Calculations on RbIBr₂ (P6₃/mmc, no. 194) with DD-RSH-CAM yield a calculated bandgap energy of 4.88 eV. With PBEsol+DMFT, we obtain for InVSe2 (P-6m2) a calculated bandgap energy of 0.00 eV. With PBE0, we obtain for Al₂CS (P4̄m2, no. 115) a calculated bandgap energy of 1.84 eV. With HSE06 hybrid DFT, we obtain for Ag2WS4 (I-42m) (+3% uniaxial strain along [100]) a calculated bandgap energy of 1.97 eV. With SCAN+rVV10, we obtain for the strontium niobium oxide Sr₂NbO₄ (I4/mmm, no. 139) (at the lattice parameters of Ba₂NbO₄) a calculated bandgap energy of 0.00 eV. Calculations on CdZn4S3Te2 (R3m) (at 1 GPa) with HSE06 hybrid DFT yield a calculated bandgap energy of 1.31 eV. With HSE06+D3(BJ), we obtain for ordered LaI₀.₅Br₂.₅ (Cm, no. 8) a calculated bandgap energy of 3.46 eV. With r2SCAN meta-GGA, we obtain for rhombohedral Bi₂Se₃ (ε_[112̄0] = +1.2%, uniaxial) a calculated bandgap energy of 0.57 eV. Measurements on unstrained Bi2Se3 (tetradymite type, R-3m) find a band gap of 0.28 eV. Calculations on Al₂S₂IBr (Cm, no. 8) with HSE06+D3 yield a calculated bandgap energy of 2.84 eV. With HSE06 hybrid DFT, we obtain for the silver thallium titanium sulfide Ag₃TlTiS₄ (P4̄3m, no. 215) a calculated bandgap energy of 2.48 eV. With rMGGAC, we obtain for intermetallic LiAgZnIn (F4̄3m, no. 216) a calculated bandgap energy of 0.00 eV. With HSE06 hybrid DFT, we obtain for the copper lanthanum nitride CuLa₂N₂ (I4/mmm, no. 139) a calculated bandgap energy of 0.00 eV. Calculations on Mn (Fm3̄m, no. 225) with PBEsol+DMFT yield a calculated bandgap energy of 0.00 eV. Measurements on Mn (β, P4132) find a band gap of 0 eV (metallic, no gap). Calculations on the barium titanium fluoride BaTiF₆ (R3̄m, no. 166) with r2SCAN meta-GGA yield a calculated bandgap energy of 5.05 eV. Calculations on the cesium potassium arsenide CsK₂As (Fm3̄m, no. 225) with SCAN+rVV10 yield a calculated bandgap energy of 1.52 eV. Calculations on MgZnO2 (P-6m2) (at 1.5 GPa) with WC yield a calculated bandgap energy of 1.17 eV. In experiments on MgZnO2 (alloy, P63mc), the band gap is 4.5 eV (film). With HSE06+D3(BJ), we obtain for GaInSe₂I₂ (P1, no. 1) a calculated bandgap energy of 1.99 eV. Calculations on Zn₂Cd₂S₃Se (Amm2, no. 38) with HSE06 hybrid DFT yield a calculated bandgap energy of 2.11 eV. With HSE06 hybrid DFT, we obtain for In₂B₂AsP₃ (P3m1, no. 156) a calculated bandgap energy of 0.00 eV. Calculations on CdMgSTe (R3m, no. 160) with DD-r²SCANH yield a calculated bandgap energy of 2.05 eV. Calculations on the calcium copper gold nitride Ca₂CuAuN (P4/mmm, no. 123) with HSE06 hybrid DFT yield a calculated bandgap energy of 0.00 eV. With HSEsol, we obtain for intermetallic Ti₂NiAu (P4mm, no. 99) ((100) in-plane biaxial strain of -2.4%) a calculated bandgap energy of 0.00 eV. With GW (G0W0 from r²SCAN), we obtain for elpasolite YLiCs₂Br₆ a calculated bandgap energy of 6.85 eV. Measurements on it find a band gap of 5.7 eV. Calculations on the potassium tin fluoride K₂SnF₆ (P3̄1m, no. 162) with DD-r²SCANH yield a calculated bandgap energy of 12.26 eV. With DFT (PBEsol), we obtain for the indium antimonide InSb (ε_[110] = +2%, uniaxial) a calculated bandgap energy of 0.00 eV. Experimentally, unstrained InSb (zincblende, F-43m) has a band gap of 0.17 eV (300 K). Calculations on Cu2ZnSnSe4 (I-42m) with HSE06 hybrid DFT yield a calculated bandgap energy of 0.62 eV. Experimentally, Cu2ZnSnSe4 (I-4) has a band gap of 1.05 eV (single crystal, electrolyte electroreflectance). With PBEsol+D3(BJ), we obtain for ordered Sr₀.₂Ca₀.₈O (C2/m, no. 12) a calculated bandgap energy of 3.43 eV. Calculations on ordered ZnS₀.₂Se₀.₈ (R3m, no. 160) ((112̄0) in-plane biaxial strain of +2.4%) with HSE06 hybrid DFT yield a calculated bandgap energy of 2.22 eV. In experiments on ZnS0.2Se0.8 (P63mc), the band gap is 2.84 eV (nanostructure, UV-vis absorption edge). With DFT (PBEsol), we obtain for ordered Mg₀.₇₅Zn₀.₂₅O (Pm3̄m, no. 221) (ε_[111] = -3%, uniaxial) a calculated bandgap energy of 2.32 eV. Calculations on ordered ScTe₀.₅Se₀.₅ (P6̄m2, no. 187) (ε_[0001] = +4.5%, uniaxial) with DFT-LDA yield a calculated bandgap energy of 0.00 eV. With DD-RSH-CAM, we obtain for Li2Mg2InGaO6 (C2) a calculated bandgap energy of 6.34 eV. Calculations on MoPt (Pmma) (-1% uniaxial strain along [001]) with DFT (PBEsol) yield a calculated bandgap energy of 0.00 eV.